| formula | space group | theory | cell volume per atom [Å³/atom] | lab value |
|---|---|---|---|---|
| tetragonal Al4CuRu | P4/mmm | PET-OMAD-S (machine-learned potential) | 16.1 | - |
| hexagonal FeNi | P-6m2 | PBE | 11.3 | FeNi (P4/mmm): volume 11.49 Å³/atom (diffraction) |
| ZrTiCoSi2 | I-4m2 | PET-OMat-S (machine-learned potential) | 15.3 | - |
| bcc Ta | - | PBEsol | 17.7 | volume 18.06 Å³/atom (diffraction) |
| Sb2SSeTe | R3m | r²SCAN+D4 | 27.9 | - |
| ZnHgS2 | Cm | Stillinger-Weber (force field) | 22.3 | - |
| NiAs-type MnSb | P6_3/mmc | PET-OMat-S (machine-learned potential) | 20.1 | volume 21.26 Å³/atom (diffraction) |
| GaN | - | PBE | 11.7 | volume 11.52 Å³/atom (diffraction) |